Calculated properties

When NdOCl in P4/nmm, no. 129 is calculated with r²SCAN, the K$_{0}$ is 84 GPa.
We ran r²SCAN on HfNi$_{2}$Si$_{2}$ (hafnium nickel silicide) in I4/mmm, no. 139 and found that its magnetic moment is 0.00 Bohr magnetons per atom.
As measured, MoF3 (R-3c) has a volume of 14.10 Å³/atom (diffraction). When MoF$_{3}$ (molybdenum fluoride) in R$\bar{3}$c, no. 167 is calculated with r2SCAN+U, the volume is 14.2 A^3/atom.
When orthorhombic Sr$_{2}$Si in Pnma, no. 62 is calculated with r2SCAN's bands fitted to HSE06's (with spin-orbit coupling), the HSE06+SOC band gap of the bands used is 0.83 eV.
When NdPtGe (neodymium platinum germanide) in I4$_{1}$md, no. 109 is calculated with r²SCAN (remark: 4f moments left out), the magnetic moment is 0.00 Bohr magnetons per atom.
When MgVO$_{3}$ (magnesium vanadium oxide) in Cmcm, no. 63 is calculated with HSE, the theoretical direct band gap is 4.14 eV.
We ran Boltzmann equation in the hybrid HSE06 on YSbO$_{4}$ in P$\bar{1}$, no. 2 (temperature: 300) and found that its average lattice thermal conductivity at 300 K from the Boltzmann transport equation (HSE06) is 5.48 W/mK, its lowest directional lattice thermal conductivity at 300 K from the Boltzmann transport equation with HSE06 is 4.30 W/mK, its HSE06 Boltzmann-transport lattice thermal conductivity anisotropy (highest/lowest direction) at 300 K is 1.45, its average phonon linewidth-to-frequency ratio at 300 K from the Boltzmann transport equation with HSE06 is 1.52 % and its relative coherence contribution to the lattice thermal conductivity at 300 K (BTE, HSE06) is 8.03 %.
When ZrSe5 in Cmcm is calculated with rev-vdW-DF2, the calculated density is 5.13 g/cm³, the energy relative to the most stable decomposition products is 20 meV per atom and the total DOS at the Fermi energy is 0.01 per eV per atom.
We ran r²SCAN on Zn3InO4 in I-42m and found that its r2SCAN square-wire resistivity ρ (w = 8 nm, T = 300 K, any SOC correction included) is 71.0 micro-ohm cm, its Drude relaxation time at 300 K (r2SCAN, with any spin-orbit correction) is 10.4 fs, its phonon contribution to the resistivity at 77 K from Ziman's formula with the r2SCAN functional and any spin-orbit coupling (SOC) correction is 3.98 micro-ohm cm, its Drude plasma energy at the r2SCAN level, with any correction for the spin-orbit interaction is 3.37 eV, its (1/ρ)(dρ/dT) of the phonon-limited resistivity at 300 K in r2SCAN with any SOC correction is 0.412 % per K and its resistivity along the most resistive direction divided by that along the least resistive (r²SCAN, any spin-orbit correction included) is 1.19.
We ran r²SCAN on ZrMnSi$_{2}$ (zirconium manganese silicide) in Immm, no. 71 and found that its maximum local magnetic moment is 2.45 μB, its saturation magnetisation μ_0M_s is 0.00 T, its unsigned degree of spin polarisation at E$_{F}$ is 0.00 % and its energy gain of the FM state over the most stable alternative spin configuration is -40 meV per magnetic atom.
When rhombohedral BiAlO$_{3}$ in R3c, no. 161 is calculated with r2SCAN0, of the electrons alone, at long wavelengths, the birefringence Δn is 0.043 and the refractive index is 2.189.
When the (114) surface of MnSn4 in I4/mmm is calculated with r2SCAN+rVV10, the surface energy σ is 0.76 J m⁻².
When Ca$_{3}$Zn$_{4}$Ge$_{4}$ (calcium zinc germanide) in Immm, no. 71 (wavelength: 920, thickness: 10) is calculated with r²SCAN, the minimum plasma frequency over polarization directions is 1.33 eV, the median-to-maximum ratio of the plasma frequencies along the three principal axes is 0.60, the reflectivity R(λ = 920 nm) is 47 %, the plasmonic quality factor −ε$_{1}$/ε$_{2}$ at 920 nm is 0.00, the L* colour parameter is 79 and the a* (redness/greenness) is 0.00.
We ran r²SCAN on Sc4Ir2Pd in I4/mmm and found that its magnetic moment is 0.00 Bohr magnetons per atom.
When Sc$_{2}$Zn$_{16}$Ge (scandium zinc germanide) in R3m, no. 160 is calculated with Meep, on r2SCAN, the extinction ratio of the wire-grid polariser at a wavelength of 193 nm is 5.3 dB and the wire-grid polarizer transmittance at 193 nm is 27 %.
When KGaPH in P3m1 is calculated with HSE, the theoretical direct band gap is 2.84 eV.
We ran r2SCAN+rVV10 on K$_{3}$SiTe$_{3}$ in C2/m, no. 12 and found that its theoretical electronic band gap is 2.19 eV.
We ran AMSET (on r2SCAN's bands) on Mg$_{2}$CdSe$_{3}$ (magnesium cadmium selenide) in Cmc2$_{1}$, no. 36 (wavelength: 470, thickness: 500, diameter: 20, bias: 1.2, gap: HSE06, bands: semilocal) and found that its electron mobility in the photodiode is 156.0 cm2/V·s and its mobility μ$_{p}$ of holes in the photodiode material is 9.6 cm2/V·s.
When Sn$_{3}$W(PO$_{4}$)$_{6}$ in R3, no. 146 is calculated with HSE, the theoretical electronic band gap is 4.20 eV.
When Zn$_{3}$BeS$_{4}$ (zinc beryllium sulfide) in I$\bar{4}$2m, no. 121 (temperature: 300) is calculated with r²SCAN, the κ$_{ph}$ ∥ c (300 K, BTE, r2SCAN) is 19.73 W/mK.
When PrZrIr intermetallic in P4/nmm, no. 129 is calculated with r²SCAN, the volume is 24.6 A^3/atom.
When Mn$_{2}$Co$_{4}$GaGe (manganese cobalt gallium germanide) in P4/mmm, no. 123 is calculated with r²SCAN, the maximum local magnetic moment is 3.11 μB, the saturation magnetisation μ_0M_s is 1.18 T, the unsigned degree of spin polarisation at E$_{F}$ is 58 % and the energy gain of the FM state over the most stable alternative spin configuration is 128 meV per magnetic atom.
When Ho$_{4}$PtCu$_{3}$ intermetallic in Pm, no. 6 is calculated with Meep, on r2SCAN, the extinction ratio of the wire-grid polariser at a wavelength of 248 nm is 22.4 dB and the wire-grid polarizer transmittance at 248 nm is 45 %.
When a (11$\bar{2}$)-oriented surface of In$_{5}$Bi$_{2}$Te (indium bismuth telluride) in Cm, no. 8 is calculated with r2SCAN+rVV10, the surface energy σ is 0.48 J m⁻².